Calculated properties

Task: estimate the r²SCAN+rVV10 result for YScCSe [R3m].
Answer: volume per atom 18.1 Å³ per atom

Q: What does GGA-PBEsol give for Cs2RhF4Cl2 [I4/mmm]?
A: The volume per atom is 22.9 Å³ per atom.

Task: estimate the r²SCAN result for Co4GaSe8 (cobalt gallium selenide) [F-43m].
Answer: volume per atom 19.5 Å³ per atom

Task: estimate the HSE result for Mg2AgInSe4 (magnesium silver indium selenide) [Cm].
Answer: volume per atom 27.3 Å³ per atom

Task: estimate the GGA-PBEsol result for CaZn2GaSi (calcium zinc gallium silicide) [I-4m2].
Answer: volume per atom 17.9 Å³ per atom

Q: What does PET-OMAD-S (machine-learned potential) give for Cu2ZnTiS4 (copper zinc titanium sulfide) [Pmn21]?
A: The volume per atom is 18.4 Å³ per atom.

Task: estimate the Stillinger-Weber (force field) result for CdHg3Te4 [Amm2].
Answer: volume per atom 36.4 Å³ per atom

Q: What does WC give for Ga2Al2PSb2As [Pmm2]?
A: The volume per atom is 25.1 Å³ per atom.

Q: What does r²SCAN give for Mg3Zn2Cd4Se9 (magnesium zinc cadmium selenide) [Cm]?
A: The volume per atom is 26.5 Å³ per atom.

Task: estimate the r²SCAN result for SrPdTe [I41md].
Answer: volume per atom 27.2 Å³ per atom

Q: What does PET-OMat-S (machine-learned potential) give for MgZn4S3Se2 [I-4m2]?
A: The volume per atom is 22.1 Å³ per atom.

Task: estimate the MACE-MPA-0 (machine-learned potential) result for BaLaTe2 (barium lanthanum telluride) [R-3m].
Answer: volume per atom 38.1 Å³ per atom

Q: What does EAM (force field) give for Au2PdCu3 intermetallic [P4/mmm] (remark: doubtful: it relaxed to a cell whose proportions differ from the given one's by over 8%)?
A: The volume per atom is 14.1 Å³ per atom.

Task: estimate the GGA-PBEsol result for TaMo5W3 intermetallic [Imm2].
Answer: volume per atom 15.6 Å³ per atom

Task: estimate the HSE result for 9R-barium metasilicate.
Answer: volume per atom 11.8 Å³ per atom

Q: What does r²SCAN give for Sc4Ti4SiGe3 [I4mm]?
A: The volume per atom is 18.5 Å³ per atom.

Task: estimate the r²SCAN result for NbMo3Co3 [P-6m2].
Answer: volume per atom 13.4 Å³ per atom

Q: What does r²SCAN+D3(BJ)-ATM give for SrPdIn intermetallic [P-62m]?
A: The volume per atom is 24.5 Å³ per atom.

Task: estimate the PET-OMAD-S (machine-learned potential) result for Mg2CdHgTeSe3 [P1].
Answer: volume per atom 28.8 Å³ per atom

Task: estimate the PET-OMat-S (machine-learned potential) result for Pd2Pt8Ag [C2/m].
Answer: volume per atom 15.7 Å³ per atom

Q: What does PET-OMAD-S (machine-learned potential) give for Ca3Hg2As4 (calcium mercury arsenide) [C2/m]?
A: The volume per atom is 23.0 Å³ per atom.

Q: What does LDA give for CdYCu intermetallic [P-62m]?
A: The volume per atom is 19.4 Å³ per atom.

In experiments on ZnIn2Se4 (I-4), the volume is 26.60 Å³/atom (diffraction).
Q: What does vdW-DF give for zinc indium selenide (ZnIn2Se4) [P-42m]?
A: The volume per atom is 30.2 Å³ per atom.

Task: estimate the r²SCAN result for MgCuO2 (magnesium copper oxide) [P4/mmm].
Answer: volume per atom 9.2 Å³ per atom